Computed values

In the lab, InAs (wurtzite, P63mc) shows a band gap of 0.44 eV (nanostructure, 300 K, polarized photocurrent spectroscopy). Ti incorporated on the In sublattice in wurtzite InAs (1 out of 18) was studied in r2SCAN+D3(BJ) (remark: doubtful: the moment doesn't fit the electron count, so bands are partly filled on this k-mesh), where its calculated widest band gap in the vicinity of the Fermi level equals 0.488 eV and its calculated HOMO-LUMO energy gap ΔE_HL equals 0.000 eV.

Within HSE06, H incorporated on the O sublattice (site 1 of 3) in Ga2 Ge1 O4 in Ama2 (1 out of 24) is found to have a calculated widest band gap in the vicinity of the Fermi level of 2.328 eV, a calculated HOMO-LUMO energy gap ΔE_HL of 1.247 eV, a total spin magnetic moment of the cell of 1 Bohr magnetons and a max. atomic spin moment m_s of 0.083 Bohr magnetons.

Within HISS, a 2D sheet of Pt3 S2 Se6 V1 is found to have a calculated widest band gap in the vicinity of the Fermi level of 1.418 eV, a calculated HOMO-LUMO energy gap ΔE_HL of 1.418 eV and a max. atomic spin moment m_s of 1.328 Bohr magnetons.

When undoped Cu2CdSnS4 (stannite, I-42m) is measured, the band gap is 1.24 eV (300 K, direct, average or recommended value). Ca substituting for Cu in stannite Cu2CdSnS4 in I-42m (1 in 8) was studied in HSE06 (remark: doubtful), where its calculated widest band gap in the vicinity of the Fermi level equals 0.951 eV.

Within r²SCAN, Sb incorporated on the P sublattice (site 1 of 2) in N7 Na1 P4 in C2/c (1 out of 16) (remark: doubtful: the cell isn't fully relaxed) is found to have a calculated widest band gap in the vicinity of the Fermi level of 3.471 eV and a calculated HOMO-LUMO energy gap ΔE_HL of 3.471 eV.

A neutral vacant Cs site in Cs2 F4 O2 Te1 in C2/m (36-site supercell) was studied in B3LYP, where its calculated widest band gap in the vicinity of the Fermi level equals 4.496 eV, its calculated HOMO-LUMO energy gap ΔE_HL equals 0.362 eV, its total spin magnetic moment of the cell equals 1 Bohr magnetons and its max. atomic spin moment m_s equals 0.278 Bohr magnetons.

Within HSE06, neutral Cd on the In site in As4 Cd1 In2 Si1 in I-42m (32-site supercell) is found to have a calculated widest band gap in the vicinity of the Fermi level of 0.895 eV and a calculated HOMO-LUMO energy gap ΔE_HL of 0.000 eV.

Measurements on Sb2 Se1 Te2 (alloy, R-3m) find a band gap of 0.38 eV (4.2 K, infrared transmission). Sb2 Se1 Te2 in P2_1/m was studied in OFR2, where its calculated widest band gap in the vicinity of the Fermi level equals 0.280 eV and its calculated HOMO-LUMO energy gap ΔE_HL equals 0.280 eV.

Within HSE06, a neutral vacant Se site (4-fold site) in In2 Se5 in I4/m (28-site supercell) is found to have a calculated widest band gap in the vicinity of the Fermi level of 1.353 eV, a calculated HOMO-LUMO energy gap ΔE_HL of 0.000 eV, a total spin magnetic moment of the cell of 1.999 Bohr magnetons and a max. atomic spin moment m_s of 0.290 Bohr magnetons.

Se incorporated on the O sublattice (site 1 of 4) in Hf1 O7 Si2 V1 in C2 (1 out of 21) was studied in r2SCAN+D3(BJ)-ATM, where its calculated widest band gap in the vicinity of the Fermi level equals 1.657 eV and its calculated HOMO-LUMO energy gap ΔE_HL equals 1.657 eV.

HgZn7SeTe7 in Pm was studied in r²SCAN, where its calculated widest band gap in the vicinity of the Fermi level equals 1.002 eV and its calculated HOMO-LUMO energy gap ΔE_HL equals 1.002 eV.

In experiments on undoped BiTaO4 (P-1), the band gap is 3.06 eV (powder, UV-vis diffuse reflectance). Within HSE06, C incorporated on the O sublattice (site 2 of 8) in beta-BiTaO4 (dopant: C, 3.12%) is found to have a calculated widest band gap in the vicinity of the Fermi level of 2.147 eV, a calculated HOMO-LUMO energy gap ΔE_HL of 2.147 eV and a total spin magnetic moment of the cell of 2 Bohr magnetons.

HMnNiO3 in Cmc21 was studied in r2SCAN-L, where its calculated widest band gap in the vicinity of the Fermi level equals 1.325 eV and its calculated HOMO-LUMO energy gap ΔE_HL equals 1.325 eV.

Within r2SCAN+D3(BJ), neutral Cu in an interstitial position in Br1 I1 Pb1 in R-3m (24-site supercell) is found to have a calculated widest band gap in the vicinity of the Fermi level of 2.281 eV and a calculated HOMO-LUMO energy gap ΔE_HL of 0.000 eV.

In the lab, undoped InSe (R3m) shows a band gap of 1.35 eV (at an unstated temperature, from exciton peaks in transmission). Within r2SCAN0, Nb incorporated on the In sublattice (site 2 of 2) in γ-InSe (1 out of 14) is found to have a calculated widest band gap in the vicinity of the Fermi level of 2.114 eV, a calculated HOMO-LUMO energy gap ΔE_HL of 2.114 eV, a total spin magnetic moment of the cell of 2 Bohr magnetons and a max. atomic spin moment m_s of 1.391 Bohr magnetons.

Within HSE06, Sc6Al2PO11 in P1 (close pair) is found to have a calculated widest band gap in the vicinity of the Fermi level of 3.059 eV, a calculated HOMO-LUMO energy gap ΔE_HL of 3.059 eV and a binding energy E_b of the defect pair (negative for attraction) of -3.744 eV.

Within DD-r2SCANH, Br substituting for I in Rb3OI in Pm-3m (1 in 7) is found to have a calculated widest band gap in the vicinity of the Fermi level of 3.216 eV and a calculated HOMO-LUMO energy gap ΔE_HL of 3.216 eV.

Within TASK, Bi1 I6 Na1 Tl2 in R3 is found to have a calculated widest band gap in the vicinity of the Fermi level of 3.411 eV and a calculated HOMO-LUMO energy gap ΔE_HL of 3.411 eV.

Within r2SCAN+rVV10, Si incorporated on the P sublattice in Ga1 P1 Rb1 in C2/m (1 out of 12) is found to have a calculated widest band gap in the vicinity of the Fermi level of 0.468 eV and a calculated HOMO-LUMO energy gap ΔE_HL of 0.000 eV.

Measurements on SiC (P63mc) find a band gap of 3.2 eV (2H). wurtzite SiC was studied in HLE17, where its calculated widest band gap in the vicinity of the Fermi level equals 3.382 eV and its calculated HOMO-LUMO energy gap ΔE_HL equals 3.382 eV.

Lu incorporated on the Sc sublattice in In2 N4 Sc1 Y1 in C2/m (1 out of 4) was studied in DD-r2SCANH, where its calculated widest band gap in the vicinity of the Fermi level equals 2.295 eV and its calculated HOMO-LUMO energy gap ΔE_HL equals 2.295 eV.

C incorporated on the N sublattice (next to 1 Li, 1 Nb and 4 Sc) in Li1 N4 Nb1 Sc2 in Fmm2 (1 out of 16) was studied in PBEsol, where its calculated widest band gap in the vicinity of the Fermi level equals 0.564 eV and its calculated HOMO-LUMO energy gap ΔE_HL equals 0.000 eV.

Within GAM, Ca1 O6 V2 in C2/m is found to have a calculated widest band gap in the vicinity of the Fermi level of 2.720 eV and a calculated HOMO-LUMO energy gap ΔE_HL of 2.720 eV.

Within HSE06, Na incorporated on the Cd sublattice (site 2 of 3) in Cd3 In1 O6 Sc1 in R3m (1 out of 12) (remark: doubtful: a missing or small moment may come from starting with too little spin, or none) is found to have a calculated widest band gap in the vicinity of the Fermi level of 1.962 eV, a calculated HOMO-LUMO energy gap ΔE_HL of 0.000 eV, a total spin magnetic moment of the cell of 0.000 Bohr magnetons and a max. atomic spin moment m_s of 0.036 Bohr magnetons.